Calculations on 2H-Ge (-1.2% biaxial strain in the (0001) plane) with GGA-PBEsol (remark: without LO-TO splitting) yield a maximum zone-center phonon frequency (no LO-TO splitting) of 298 1/cm. Measurements on unstrained Ge (4-layer polytype, P63/mmc) find a highest zone-centre phonon of 299 cm⁻¹ (powder, Raman).
Calculations on SrCaZrTiO6 [I-4, No. 82] (+1% uniaxial strain along [100]) with LDA yield an energy relative to the unstrained structure of 0.826 meV atom⁻¹ and a tension-positive uniaxial stress of 2.177 GPa.